1. Li2AuTl intermetallic (F-43m, #216): WC theoretical electronic band gap 0.00 eV
2. ordered Hf0.25Zr0.75O2 (Pm-3m, #221): r²SCAN heat of formation -3.70 eV atom⁻¹
3. LaYAl2O6 (I-42m): MACE-MPA-0 (machine-learned potential) (remark: without LO-TO splitting) highest optical phonon frequency at Γ 738 cm^-1
4. calcite-type indium(III) borate, biaxially strained by -0.5% in the (0001) plane: PET-MAD-S 1.6 (machine-learned potential) volume 10.4 A^3/atom [lab value: unstrained InBO3 (R-3c): volume 10.36 Å³/atom (296 K, diffraction)]
5. calcium mercury gallium oxide Ca2HgGa2O6 (R-3m, #166): MACE-MPA-0 (machine-learned potential) volume 16.9 A^3/atom
6. CuFeOTe (P4/nmm): rev-vdW-DF2 near-Fermi-level density of states (DOS, window half-width ≈ 0.2 eV) 0.902 states/eV per atom, spin polarisation near the Fermi level -59.45 %, largest on-site spin moment 3.075 μB
7. Mg2Cd2SeTe3 (C2, #5): PBEsol heat of formation -0.67 eV atom⁻¹
8. ferric niobate (Cmmm, #65): PBE (remark: not the ground state) net magnetic moment μ 0.82 μ_B/atom
9. Ca2FeF6 (Cmce): r²SCAN net magnetic moment μ 0.00 μ_B/atom
10. V2SiN2S2 (P-6m2, #187), biaxially strained by -0.8% in the (0001) plane: PBE volume 11.5 A^3/atom
11. cesium rubidium zirconium iodide CsRbZrI6 (F-43m, #216): PBEsol (remark: doubtful) CBM effective mass 0.94 m0
12. AlB5N6 (R32, #155), uniaxial strain ∥ [11-20]: +1.6%: MACE-MPA-0+D3(BJ) (machine-learned potential) volume 9.4 A^3/atom
13. iridium molybdenum nickel silicide IrMoNi2Si4 (Pm, #6): PBEsol mass density 8.264 g/cm³, average nearest-neighbor distance 2.378 angstrom, unit-cell edge length a 5.718 angstrom, b-axis length 2.870 angstrom, unit cell dimension c 6.342 angstrom, cell angle beta (conventional cell) 90.77 °
14. Si3C5, ultrathin sheet: PBE (remark: doubtful) E_vac − E_VBM 4.83 eV
15. sodium ferrite (C2/m, #12), biaxially strained by +2.4% in the (100) plane: r²SCAN net magnetic moment μ 0.00 μ_B/atom [lab value: unstrained NaFeO2 (R-3m): saturation moment per atom 1.25 μB (in a saturating field, pulsed-field magnetization to 25 T)]
16. lead(II) zirconate (I4/m, #87): PBE direction-averaged hole mass mh (harmonic mean) 1.146 m0
17. TaNbMo2P4 (Amm2), +3% biaxial strain in the (001) plane: PBE theoretical electronic band gap 0.00 eV
18. tantalum(III) nitride (P63/mmc, #194): PBEsol near-Fermi-level density of states (DOS, window half-width ≈ 0.2 eV) 0.218 states/eV per atom
19. Al2InN3 (P-3m1), -1% biaxial strain in the (0001) plane: PBE unit-cell edge length a 2.997 angstrom, unit cell dimension c 7.541 angstrom, mass density 5.968 g/cm³, average nearest-neighbor distance 2.099 angstrom, d_min(Al–first shell) 2.056 angstrom, maximum distance from Al to its first-shell neighbors 2.089 angstrom
20. D03 Fe3Ga, opposite spins on successive (110) layers: vdW-DF-cx (remark: doubtful: it includes the strain energy of another functional's geometry) ΔE relative to the FM-initialized calculation 110.8 meV per Fe atom
21. ZnHgSeTe (R3m, #160): SevenNet-0 (machine-learned potential) bulk modulus B0 42 GPa
22. scandium aluminum oxide Sc3AlO6 (R3, #146): PBE CBM effective mass 2.39 m0
23. barium orthoplumbate (Pbam, #55), keeping the Sr2PbO4 lattice: PBEsol theoretical lowest direct bandgap 1.834 eV
24. SrPbAsBr (Pmm2, #25): PBE+D3(BJ) (remark: doubtful) mean electronic dielectric constant ε∞ 6.045, n_avg (long-wavelength limit, mean over directions) 2.459